DFT results

Compound  Symmetry  Case  Method  Remark  Result  expt.
LaAlSi  P-6m2, No. 187  in the SrAlSi lattice  DFT-PBEsol  -  mean Fermi speed 4.245 10⁵ m/s; intraband plasma frequency ωp (isotropic average) 2.685 eV; unscreened plasma energy in the basal plane 2.776 eV; Drude plasma energy ħω_p along the c axis 2.492 eV; ρ × λ (directional average) 37.17 10⁻¹⁶ Ω m²; ρ0λ within the basal plane 35.11 10⁻¹⁶ Ω m²  unstrained LaAlSi (I41md): plasma energy = 1.49 eV (single crystal, 295 K, infrared reflectivity)
hcp lanthanum metal  P6_3/mmc, No. 194  at 2 GPa  WC  doubtful  mean Fermi speed 3.600 10⁵ m/s  -
NiPtCu2  I4/mmm, No. 139  -  DFT (r2SCAN)  -  mean Fermi speed 3.594 10⁵ m/s; G_VRH 57.49 GPa; Young's modulus (Voigt–Reuss–Hill average) 157.7 GPa; C11 245.5 GPa; C12 192.7 GPa; C13 178.5 GPa  -
B2 IrAl  -  at 10 GPa  DFT (LDA)  -  mean Fermi speed 4.829 10⁵ m/s  -
α-zirconium  -  -  DFT (r2SCAN)  doubtful  mean Fermi speed 3.433 10⁵ m/s  -
TiOs  Pm-3m, No. 221  in the HfOs lattice  DFT-PBEsol  doubtful  mean Fermi speed 5.049 10⁵ m/s  -
TaCu2Ga  Fm-3m  -  rSCAN  -  mean Fermi speed 4.472 10⁵ m/s  -
InSbNAs  P3m1, No. 156  in the InGaNAs lattice  DFT (LDA)  doubtful  mean Fermi speed 6.072 10⁵ m/s  -
RuCu2Al  F-43m, No. 216  in the NiCu2Al lattice  DFT-PBEsol  -  mean Fermi speed 5.556 10⁵ m/s; intraband plasma frequency ωp (isotropic average) 5.004 eV; ρ × λ (directional average) 12.48 10⁻¹⁶ Ω m²  -
CrB-type calcium monosilicide  -  at 2 GPa  DFT (LDA)  doubtful  mean Fermi speed 3.418 10⁵ m/s  -
HfOs  Pm-3m, No. 221  -  DFT-PBEsol  doubtful  mean Fermi speed 6.941 10⁵ m/s  -
GaAu  P4/nmm, No. 129  -  DFT (LDA)  doubtful  mean Fermi speed 8.455 10⁵ m/s  -
TiIn2  I4/mmm  -  DFT-PBEsol  -  mean Fermi speed 3.818 10⁵ m/s; intraband plasma frequency ωp (isotropic average) 3.285 eV; unscreened plasma energy in the basal plane 3.552 eV; Drude plasma energy ħω_p along the c axis 2.673 eV; ρ × λ (directional average) 23.27 10⁻¹⁶ Ω m²; ρ0λ within the basal plane 21.37 10⁻¹⁶ Ω m²  -
cubic ReO3  Pm-3m  +2.4% biaxial strain in the (001) plane  DFT-PBEsol  -  mean Fermi speed 8.365 10⁵ m/s; intraband plasma frequency ωp (isotropic average) 5.590 eV; unscreened plasma energy in the basal plane 5.531 eV; Drude plasma energy ħω_p along the c axis 5.706 eV; ρ × λ (directional average) 13.42 10⁻¹⁶ Ω m²; ρ0λ within the basal plane 13.45 10⁻¹⁶ Ω m²  ReO3 (Pm-3m): plasma energy = 5.5 eV (by Drude analysis of optical data, on a bulk sample); unstrained ReO3 (Pm-3m): plasma energy = 5.5 eV
L12 YIn3  -  at 2 GPa  DFT-PBE  doubtful  mean Fermi speed 7.307 10⁵ m/s  -
D022 TaGa3  -  +1.2% biaxial strain parallel to (001)  DFT-PBEsol  doubtful  mean Fermi speed 3.645 10⁵ m/s; intraband plasma frequency ωp (isotropic average) 2.733 eV; unscreened plasma energy in the basal plane 2.792 eV; Drude plasma energy ħω_p along the c axis 2.610 eV; ρ × λ (directional average) 33.40 10⁻¹⁶ Ω m²; ρ0λ within the basal plane 34.76 10⁻¹⁶ Ω m²  -